Computed values

| crystal | symmetry | system | functional | remark | result | experiment |
|---|---|---|---|---|---|---|
| LaLuY$_{2}$O$_{6}$ | P3m1, #156 | periodic 1/1 multilayer | DFT (PBEsol) | - | hole effective mass (harmonic mean over directions) 1.226 m₀ | - |
| NaAgAuAs | Amm2, #38 | periodic 1/1 multilayer | DFT (PBE) | - | atomic volume 20.5 Å3/atom | - |
| InScGaAlO6 | R3 | 1 + 1 superlattice | MACE-MPA-0 (machine-learned potential) | - | atomic volume 10.9 Å3/atom | - |
| NaLiTaNbO$_{6}$ | R3, #146 | periodic 1/1 multilayer | DFT-LDA | - | ΔH$_{f}$ -2.96 eV/atom | - |
| NbPbS$_{2}$ | P6$_{3}$/mmc, #194 | - | SCAN | - | D(E) averaged from about 0.4 eV below to about 0.4 eV above E$_{F}$ 0.324 states/eV per atom | - |
| TiWCo4 | F-43m | - | r2SCAN meta-GGA | - | D(E) averaged from about 0.4 eV below to about 0.4 eV above E$_{F}$ 1.024 states/eV per atom; spin polarization near E$_{F}$ -12.51 %; maximum spin magnetic moment on a single atom 1.542 μB | - |
| Bi$_{2}$SeTe$_{2}$ | - | ultrathin sheet | PBE+D3(BJ) | doubtful | electron affinity χ 4.71 eV | - |
| MnCoPtNi | P4mm | - | DFT (PBEsol) | - | mass density 12.37 g/cm3; average nearest-neighbor distance 2.507 Å; lattice constant a 2.649 Å; c-axis length 7.031 Å; average nearest-neighbor distance around Co (CN = 12) 2.571 Å | - |
| CoO$_{2}$ | - | ultrathin sheet, bilayer, parallel stacking, O above subsurface O | r²SCAN+rVV10 | - | total magnetic moment per atom 0.33 Bohr magnetons per atom | - |
| FeMnB$_{2}$ | Pmn2$_{1}$, #31 | - | TPSS | - | total magnetic moment per atom 0.81 Bohr magnetons per atom | FeMnB2 (alloy, Pnma): saturation moment per atom = 0.6816 μB (magnetometry) |
| Fe$_{2}$PdNi | P4/mmm, #123 | - | DFT-LDA | doubtful: it includes the strain energy of another functional's geometry | ΔH$_{f}$ 0.02 eV/atom | - |
| K$_{2}$TaNbO$_{6}$ | Pmm2, #25 | periodic 2/2 multilayer | PET-MAD-S 1.6 (machine-learned potential) | - | atomic volume 12.9 Å3/atom | - |
| WN | P63/mmc | - | r2SCAN meta-GGA | - | D(E) averaged from about 0.4 eV below to about 0.4 eV above E$_{F}$ 0.417 states/eV per atom | - |
| SnGeSeS | Pm | - | rVV10 | - | ΔH$_{f}$ -0.43 eV/atom | - |
| Cd$_{2}$PCl | - | ultrathin sheet | r²SCAN+D3(BJ) | doubtful: the gap is so narrow that the bands may be crossed or inverted | calculated energy gap 0.13 eV | - |
| In$_{3}$NPSb | P3m1, #156 | - | DFT (PBE) | - | ΔH$_{f}$ 0.15 eV/atom | - |